Calculated properties

Q: What does BEEF-vdW give for monoclinic ZrO2 in P21/c?
A: The calculated direct gap Eg,dir is 3.765 eV.
As measured, it has a smallest direct gap of 5.3 eV (monoclinic, electron energy loss spectroscopy).

Q: What does GW (G0W0 from HSE06) give for Ba₄HfGe₃O₁₂ in P4/mmm?
A: The calculated direct gap Eg,dir is 3.942 eV.